DFT results

crystal & space group & case & method & remark & result & experimental value \\
\hline
SnGeSi$_2$O$_8$ & Imm2 & +1.5% strain along the [010] axis, no transverse cell relaxation & DFT-r2SCAN & - & computed VBM–CBM gap 3.38 eV & - \\
CuH & P63mc & +2% biaxial strain in the (10-10) plane & DFT (LDA) & - & volume 7.6 Å³/atom & unstrained CuH (P63mc): volume = 8.36 Å³/atom (diffraction) \\
Sm$_{3}$CoPt$_{2}$In$_{3}$ & #174 & - & DFT-PBE & - & volume 22.3 Å³/atom & - \\
Cu3Au-type Ir$_3$Zr & - & (001)-plane biaxial strain: +0.5% & DFT-PBE & doubtful: differences from other cells or methods may come from unequal k-meshes, smearings or other settings & lowest q = 0 optical phonon frequency ν$_{opt}$ (minus sign if imaginary) 131.8 cm^-1 & - \\